GGA-PBEsol gives ordered Sr2Hg0.5Cd0.5Ge (No. 166) (-1% biaxial strain in the (11-20) plane) a lattice constant c of 26.49 Å, a density ρ of 5.917 g/cc, an average nearest-neighbor distance of 3.301 Å, a distance from germanium to the closest atom in its first coordination shell of 3.295 Å, a longest Ge–neighbour distance in the first coordination sphere of 3.364 Å and an εzz (z normal to the (11-20) plane) of 0.534 %.
GGA-PBE predicts that ZrTi4N5 (I4/m) (+2.4% uniaxial strain along [100]) has a lattice constant c of 4.329 Å, a density ρ of 5.677 g/cc, an average nearest-neighbor distance of 2.114 Å, a distance from titanium to the closest atom in its first coordination shell of 2.079 Å, a longest Ti–neighbour distance in the first coordination sphere of 2.240 Å and an average strain perpendicular to the loading direction of -0.465 %.
r2SCAN meta-GGA gives Sc2In (P63/mmc) (-2.4% biaxial strain in the (10-10) plane) a lattice constant c of 6.138 Å, a density ρ of 5.056 g/cc, an average nearest-neighbor distance of 2.951 Å, a distance from indium to the closest atom in its first coordination shell of 2.891 Å, a longest In–neighbour distance in the first coordination sphere of 3.379 Å and an εzz (z normal to the (10-10) plane) of 1.840 %. Experimentally, unstrained Sc2In (P63/mmc) has a = 5.05, c = 6.3 Å (powder).
GGA-PBEsol predicts that HfZr2N3 (I4/mmm) (+2% biaxial strain in the (100) plane) has a lattice constant c of 13.88 Å, a density ρ of 9.324 g/cc, an average nearest-neighbor distance of 2.267 Å, a distance from nitrogen to the closest atom in its first coordination shell of 2.258 Å, a longest N–neighbour distance in the first coordination sphere of 2.351 Å and an εzz (z normal to the (100) plane) of -1.308 %.
GGA-PBE gives the hafnium molybdenum nitride HfMoN2 (No. 164) (-1.6% biaxial strain in the (10-10) plane) a lattice constant c of 5.714 Å, a density ρ of 11.62 g/cc, an average nearest-neighbor distance of 2.213 Å, a distance from molybdenum to the closest atom in its first coordination shell of 2.201 Å, a longest Mo–neighbour distance in the first coordination sphere of 2.205 Å and an εzz (z normal to the (10-10) plane) of 1.175 %.
GGA-PBE gives ordered Cd0.8Zn0.2Se0.8Te0.2 (No. 160) (+2% uniaxial strain along [0001]) a lattice constant c of 54.95 Å, a density ρ of 5.304 g/cc, an average nearest-neighbor distance of 2.654 Å, a distance from cadmium to the closest atom in its first coordination shell of 2.686 Å, a longest Cd–neighbour distance in the first coordination sphere of 2.877 Å and an average strain perpendicular to the loading direction of -0.585 %.
r2SCAN meta-GGA predicts that zirconium orthosilicate (No. 141) (+1.5% biaxial strain in the (100) plane) has a lattice constant c of 6.086 Å, a density ρ of 4.528 g/cc, an average nearest-neighbor distance of 1.716 Å, a distance from oxygen to the closest atom in its first coordination shell of 1.634 Å, a longest O–neighbour distance in the first coordination sphere of 1.636 Å and an εzz (z normal to the (100) plane) of -0.775 %. In experiments on unstrained ZrSiO4 (zircon, I41/amd), a = 6.607, c = 6.009 Å (natural, slightly radiation-damaged, R200 size fraction, X-ray powder diffraction). In experiments on unstrained ZrSiO4 (α, I41/amd), the density is 4.7 g/cm³.
r2SCAN meta-GGA gives ordered In0.5GaAl0.5O3 (No. 146) (+1% uniaxial strain along [1-100]) a lattice constant c of 13.62 Å, a density ρ of 6.162 g/cc, an average nearest-neighbor distance of 1.935 Å, a distance from oxygen to the closest atom in its first coordination shell of 1.902 Å, a longest O–neighbour distance in the first coordination sphere of 2.284 Å and an average strain perpendicular to the loading direction of -0.309 %.